MgCdMnO3 (P3m1, No. 156) by PW91 => density of states N(E) averaged over approximately E_F ± 0.4 eV 0.087 states/eV per atom, spin polarization around the Fermi energy 64.44 %, maximum spin magnetic moment on a single atom 4.480 μ_B
SrPbSn2O6 (I-42m, No. 121), ε_[001] = +2%, uniaxial by PBE => strain energy E_s 2.956 meV per atom, uniaxial stress (+ tensile, − compressive) 3.493 GPa
ordered Sn1.5Ge0.5SiN4 (Imm2, No. 44), applied [001]–[010] shear of +3.38% by MACE-MPA-0+D3(BJ) (machine-learned potential) => strain energy E_s 5.511 meV per atom, shear stress τ 4.758 GPa
ordered SnS0.5Te0.5 (P4/mmm, No. 123) by r²SCAN (remark: without LO-TO splitting) => highest Γ-point phonon frequency 98 cm-1
HgZnAl6 (P4/mmm), +2.4% biaxial strain in the (110) plane, other dimensions held by WC => density of states N(E) averaged over approximately E_F ± 0.2 eV 0.380 states/eV per atom
rock-salt AgF (Fm-3m, No. 225), -0.5% isotropic strain within the (110) plane by AM05 (remark: doubtful) => density of states N(E) averaged over approximately E_F ± 0.2 eV 0.191 states/eV per atom
Fe2Mo (P63/mmc) by PBE (remark: doubtful) => density 9.418 g/cm^3, average nearest-neighbor distance ⟨d_NN⟩ 2.442 Å, lattice constant a 4.662 Å, lattice parameter c 7.781 Å, Mo-site bond length averaged over the 16 nearest neighbours 2.782 Å; vs experiment: a = 4.745, c = 7.734 Å (powder)
CaSnO2 (P4mm, No. 99) by r²SCAN => c33 28.77 GPa, c44 2.13 GPa
HfTa2W2C5 (Imm2), +1.2% uniaxial strain along [010] by PBEsol => cell volume per atom 10.9 Å³/atom
TiSi (Cmmm, No. 65), -1.6% isotropic strain within the (010) plane by PBE => calculated bandgap 0.00 eV; vs experiment: unstrained TiSi (Pnma): band gap = 0 eV (metallic, no gap)
WS2 (P6_3/mmc, No. 194), -2.4% isotropic strain within the (0001) plane by PBE+D3(BJ) => calculated direct band gap 2.198 eV; vs experiment: unstrained WS2 (P63/mmc): smallest direct gap = 2.0 eV (300 K, A exciton transition energy, exciton binding not added)
MgZn3O4 (P3m1), +1.2% biaxial strain in the (11-20) plane by rigid-ion Morse (force field) => strain energy E_s 1.626 meV per atom, mean in-plane stress (negative in compression) 1.908 GPa